Simulation summary

- Sn2SiGeO8 (space group No. 1): PBE (remark: doubtful) directional harmonic mean hole mass ⟨1/mh*⟩⁻¹ 7.041 mₑ
- Zn2SSe (space group No. 160), (11-20) face, 5.8 Å slab: PBE computed minimum vertical band gap 2.243 eV
- MoNi (space group No. 129), (110) face, 11.1 Å slab: PBEsol density of electronic states g(E) within roughly 0.2 eV on either side of the Fermi level 1.299 states/eV per atom
- HfSTe (space group No. 156), two-dimensional (2D) nanosheet, layer count 1: vdW-DF-C09 density of electronic states g(E) within roughly 0.2 eV on either side of the Fermi level 0.221 states/eV per atom
- omega-phase Ti, (11-20) face, 4.5 Å slab: PW91 density of electronic states g(E) within roughly 0.2 eV on either side of the Fermi level 2.239 states/eV per atom
- Bi3SbTe6, Sn substituting for Bi (site 2 of 3) in a sheet, 1 in 6: r2SCAN unit cell dimension a 4.366 angstrom, unit-cell parameter b 7.556 angstrom, z_max − z_min of the atomic positions 7.545 angstrom, average of the 6 shortest interatomic distances from the doping site 3.100 angstrom, relative change in area per atom -0.475 %
- spinel Ge3N4, neutral V_Ge defect (4-fold site), nitrogen-rich, 28 atoms/cell: PET-MAD-S 1.6 (machine-learned potential) defect formation enthalpy ΔHf 8.2 eV
- MnCrAl2O4Cl4 (space group Fmm2): rVV10 density ρ 3.236 g/cm3, mean NN distance 2.049 angstrom, unit cell dimension a 6.510 angstrom, unit-cell parameter b 7.430 angstrom, lattice constant c 15.56 angstrom, average nearest-neighbor distance around Cr (CN = 4) 2.001 angstrom
- L12 MnNi3 (space group No. 221), (111) face, 6.1 Å slab: PBEsol total magnetic moment per atom 1.3 Bohr magnetons per atom
- SnGe2STe2 (space group No. 8), (010) face, 6.3 Å slab: PBE0@PBE computed minimum vertical band gap 1.842 eV
- LiAgF4 (space group No. 14), (001) face, 12.1 Å slab: HSE06@PBE electron affinity 7.5 eV
- InAlO3 (space group R3c): r2SCAN electron effective mass m* 0.32 mₑ
- Si3H, two-dimensional (2D) nanosheet, outermost H replaced by Br: HSE06 computed minimum vertical band gap 2.316 eV
- Ga3Al3As2PSb3 (space group No. 157): PBE average volume per atom 26 Å³ per atom
- NiCu (space group No. 12): revPBE total magnetic moment per atom 0.1 Bohr magnetons per atom
- CuI (space group No. 156): PET-MAD-S 1.6+D3(BJ) (machine-learned potential) average volume per atom 26 Å³ per atom; vs experimental value: CuI (F-43m): volume 27.74 Å³/atom (diffraction)
- Ga2Al3P2As3 (space group Imm2), (100) surface, 6.0 Å film: PBE+D3(BJ) electron affinity 4.9 eV
- GeSn7 (space group No. 215), neutral Ge_i defect, 32-atom simulation cell: PBE+D3(BJ) density of electronic states g(E) within roughly 0.4 eV on either side of the Fermi level 0.231 states/eV per atom
- NbSiC2 (space group No. 156): PBEsol unit cell dimension a 3.200 angstrom, lattice constant c 16.43 angstrom
- alpha-cristobalite SiO2 (space group No. 96), (001) face, 7.0 Å slab: HSE06 ionisation energy 9.3 eV; vs experimental value: SiO2 (amorphous): ionisation energy 9.4 eV
- Ni (space group No. 225), neutral V_Ni defect, 27 atoms per supercell, pure elements as reference: ADP (force field) defect formation enthalpy ΔHf 1.6 eV; vs experimental value: Ni (Fm-3m): vacancy formation energy 1.74 eV
- Sc3In2N5 (space group I4/mmm), (110) surface, 9.1 Å film: PBE ionisation energy 4.1 eV
- Co2AsSb (space group No. 8), (010) face, 11.0 Å slab: r2SCAN density of electronic states g(E) within roughly 0.2 eV on either side of the Fermi level 0.628 states/eV per atom
- LiC (space group No. 71): PBE computed widest band gap in the vicinity of the Fermi level 3.222 eV, computed energy gap between occupied and unoccupied states 3.222 eV